Calculated properties

crystal  symmetry  system  theory  remark  result  measured
hexagonal tungsten(IV) sulfide  #194  neutral W monovacancy, 24-atom cell, W-rich growth conditions  DFT-PBE  doubtful: it includes the strain energy of another functional's geometry  defect formation energy 6.2 eV  -
hexagonal SnKAs  #186  -  revTPSS  -  computed band gap 0.5 eV  optical gap = 0.65 eV (from a Tauc plot for an indirect gap, at an unstated temperature, by diffuse reflectance)
monoclinic Al3GaO6  #6  -  DFT-PBEsol  -  energy of formation -2.7 eV/atom  -
Fe2Ni2AuCu  Pm  neutral Cu-on-Ni antisite (next to 2 Au, 1 Cu, 3 Fe and 6 Ni), 36-atom cell  DFT-PBE  -  density of states within about 0.4 eV of the Fermi level 0.875 states/eV per atom; spin polarisation near the Fermi level -58.30 %; net spin moment of the cell 38.7 μB; largest spin moment on one atom 2.684 μB  -
rhombohedral BiSbSe2Te  #160  neutral Te on the Bi site, 35-atom supercell  r²SCAN+D3(BJ)  -  mean outward shift of the defect site's first shell of neighbours -0.074 Å; largest shift of a host atom 0.125 Å  -
orthorhombic NbTaCN (100) surface  #25  7.8-Å-thick slab  DFT (LDA)  -  density of states within about 0.2 eV of the Fermi level 0.490 states/eV per atom  -
NiTeSe  P3m1  Fe substituting for Ni, 1 in 9  r²SCAN+rVV10  -  substitution energy 0.6 eV  -
TaSiC2  P63mc  -  DFT-PBE  -  density of states within about 0.4 eV of the Fermi level 0.336 states/eV per atom  -
tetragonal CdZnFe2Na4As4  #121  -  DFT-PBE  not the ground state; doubtful: it includes the strain energy of another functional's geometry  energy of formation -0.2 eV/atom  -
rhombohedral ZrLi2TeO6  #146  Cd incorporated on the Li sublattice (site 2 of 2), 1/8 substitution  DFT (LDA)  -  computed widest gap near the Fermi level 2.360 eV; computed gap between filled and empty levels 0.000 eV  undoped ZrLi2TeO6 (R3): optical gap = 4.06 eV (at an unstated temperature)
hexagonal Co3Pd  #187  -  DFT-PBEsol  -  density of states within about 0.4 eV of the Fermi level 0.979 states/eV per atom; spin polarisation near the Fermi level -60.01 %; largest spin moment on one atom 1.787 μB  -
orthorhombic SnGeO4  #31  Bi incorporated on the Sn sublattice, 1/4 substitution  DFT-PBE  doubtful  net spin moment of the cell 0.125 μB; largest spin moment on one atom 0.026 μB  -